DFT results

## CaMg₅Sb₄ (P3̄m1)
r2SCAN+rVV10 results
bulk modulus: 46 GPa

## Ba₄Fe₂S₄I₅ (I4/m)
r²SCAN results
bulk modulus: 28 GPa

## 1T-titanium disulfide
r2SCAN+rVV10 results
bulk modulus: 42 GPa
lab value: bulk modulus = 45.9 GPa

## hexagonal lithium iodate
r2SCAN+U results
bulk modulus: 36 GPa
lab value: bulk modulus = 39.2 GPa (powder)

## Ba2GeAs2 (P21/c)
r²SCAN results
bulk modulus: 36 GPa

## NdVO4 (I41/amd)
r²SCAN results
bulk modulus: 127 GPa

## Lu₂WO₆ (P2₁2₁2₁)
r²SCAN results
bulk modulus: 159 GPa

## ZrFeAl (Cmcm)
r²SCAN results
bulk modulus: 116 GPa